Q: What does GGA-PBE give for rubidium thallium hafnium fluoride (Rb2Tl3Hf2F13) (C2/m, #12)?
A: The density is 5.82 g/cm³, the energy above competing phases is 3 meV/atom and the cohesive energy is 4.80 eV/atom.

When NaBeAs (P63/mmc) is measured, the density is 3.16 g/cm³ (Ni2In type, directly measured density).
Task: estimate the GGA-PBE result for sodium beryllium arsenide (NaBeAs) (P63/mmc, #194).
Answer: density 3.10 g/cm³, energy above competing phases -111 meV/atom and cohesive energy 2.99 eV/atom

Task: estimate the r2SCAN+U result for Co2O(AsO4) (C2/c, #15).
Answer: largest altermagnetic splitting 0.32 eV, mean altermagnetic splitting 0.063 eV and lead of the best altermagnetic order over the best other 68.8 meV per magnetic atom

Q: What does r2SCAN+U give for zinc manganese iron oxide (ZnMn3Fe2O8) (Imm2, #44)?
A: The density is 5.08 g/cm³ and the energy above competing phases is 29 meV/atom.

Q: What does r2SCAN+rVV10 give for NaZrSe2 (R-3m)?
A: The volume is 22 Å³ per atom.

Q: What does r²SCAN give for yttrium ruthenium silicide (YRu3Si2) (Imma, #74)?
A: The net moment is 0.1 μB per atom.

Q: What does r2SCAN+rVV10 give for LiCo2O4 spinel?
A: The largest atomic moment is 0.37 μB, the magnetisation is 0.19 T, the size of the spin polarisation at Fermi level is 100 % and the lead of parallel spins over the best other order is 15 meV per magnetic atom.

Task: estimate the GGA-PBE result for thulium ruthenium boride (TmRu3B2) (P6/mmm, #191) (remark: 4f moments left out).
Answer: net moment 0.0 μB per atom

Q: What does r2SCAN linear response, Monte Carlo give for potassium nickel palladium fluoride (K2NiPdF6) (P4/mmm, #123) (transition: Néel)?
A: The Néel temperature by linear response is 539 K.

Experimentally, K2Ag2GeS4 (C2/c) has a volume of 24.66 Å³/atom (diffraction).
Q: What does HSE give for K2Ag2GeS4 (I222, #23)?
A: The volume is 26 Å³ per atom.

Q: What does r²SCAN give for Ag2MnGaO4 (C2/m)?
A: The volume is 12 Å³ per atom.

Q: What does HSEsol give for Ba2HgWO6 (R-3)?
A: The net moment is 0.0 μB per atom.

Task: estimate the r²SCAN result for intermetallic LaMgBi (I4/mmm, #139).
Answer: volume 30 Å³ per atom

Task: estimate the GGA-PBE result for iron hafnium tantalum oxide (Fe2Hf3Ta2O13) (P1, #1).
Answer: calculated band gap 0.2 eV

Q: What does r²SCAN give for Cs6PtI (Fm-3m)?
A: The energy of formation is -0.4 eV per atom.

Task: estimate the r2SCAN+rVV10 result for lanthanum manganese tin hydride (LaMnSnH) (P4/nmm, #129).
Answer: density 6.62 g/cm³, energy above competing phases -40 meV/atom, cohesive energy 4.06 eV/atom and states at Fermi level 0.02 per eV per atom